According to EAM (force field), PtPd2 in I4/mmm has an atomic volume of 15 Å³/atom.
At the PBE level, Ba2LaNbO6 in C2/m (uniaxial strain ∥ [001]: +1.5%) shows an atomic volume of 17 Å³/atom. When unstrained Ba2LaNbO6 (C2/m) is measured, the volume is 15.61 Å³/atom (300 K, diffraction).
According to PBEsol, FeCo2PtB4 in Pm has an atomic volume of 8 Å³/atom.
According to PBE, V6BiSb in P-6m2 (under biaxial strain of +2% in the (11-20) plane) has an atomic volume of 16 Å³/atom.